DFT results

* ZrSi$_2$O$_6$ (space group C222), -4.5% biaxial strain in the (100) plane: PBEsol longest distance from Si to its first shell of neighbours 1.617 Å, strain normal to the (100) plane 4.339 %
* TiMoSe$_2$S$_2$ (space group P$\bar{6}$m2), -1% biaxial strain in the (0001) plane: PBE+D3(BJ) strain normal to the (0001) plane 0.531 %
* Ta2CuAl5 (space group P4/mmm): EAM (force field) volume 16.1 Å³/atom
* LaTaN$_2$O (space group Fmmm): GW (G₀W₀@PBEsol) calculated band gap 1.42 eV; vs experimental value: LaTaN2O (phase not stated): optical gap 2.0 eV (powder, diffuse reflectance onset)
* HfTiZr$_2$O$_8$ (space group I$\bar{4}$2m): r2SCAN lattice constant a 5.031 Å, lattice constant c 10.40 Å, density 6.769 g/cm³, mean distance to the nearest neighbour 1.983 Å, shortest distance from Ti to its first shell of neighbours 1.856 Å, longest distance from Ti to its first shell of neighbours 1.856 Å
* ZrN (space group P6$_3$/mmc), +1% uniaxial strain along [0001], other dimensions held: r2SCAN density of states within about 0.2 eV of the Fermi level 0.276 states/eV per atom, energy relative to the unstrained cell 2.064 meV/atom, uniaxial stress, positive in tension 5.432 GPa
* CdSc$_4$Te$_7$ (space group P$\bar{3}$m1), on the lattice of GeSc4Te7: LDA calculated smallest direct gap 0.977 eV
* Zn4InScO7 (space group P63/mmc): r2SCAN volume 12.4 Å³/atom
* cubic perovskite SrRuO$_3$: vdW-DF-C09 density of states within about 0.2 eV of the Fermi level 0.657 states/eV per atom, spin polarisation near the Fermi level 10.12 %, largest spin moment on one atom 0.874 μB, energy relative to the Imma structure 28.99 meV/atom; vs experimental value: SrRuO3 (Pnma): ordered moment 1.4 μB (for Ru, neutron powder diffraction)
* wurtzite CuI, +1% uniaxial strain along [0001]: PBEsol0 calculated band gap 2.43 eV; vs experimental value: unstrained CuI (F-43m): band gap 2.95 eV
* rock-salt ScS (space group Fm-3m): r2SCAN density of states within about 0.2 eV of the Fermi level 0.517 states/eV per atom, mean Fermi velocity 7.476 10⁵ m/s
* ordered GaTe$_{0.5}$Se$_{0.5}$ (space group P$\bar{3}$m1), -1.2% uniaxial strain along [0001]: PBE+D3(BJ) energy relative to the unstrained cell 0.578 meV/atom, uniaxial stress, positive in tension -0.465 GPa
* TiTa$_3$Nb$_2$C$_3$ (space group Cm), -1% biaxial strain in the (001) plane: r2SCAN calculated band gap 0.00 eV
* ordered Ga$_{0.25}$Sc$_{0.75}$N (space group C2/m): PET-OMAD-S (machine-learned potential) volume 10.7 Å³/atom
* HgCd$_3$S$_3$Te (space group Cm): PBEsol formation energy -0.46 eV/atom
* SiC (space group P3m1): PBE formation energy -0.04 eV/atom; vs experimental value: SiC (β, cubic, F-43m): formation enthalpy -65.3 kJ/mol (298 K)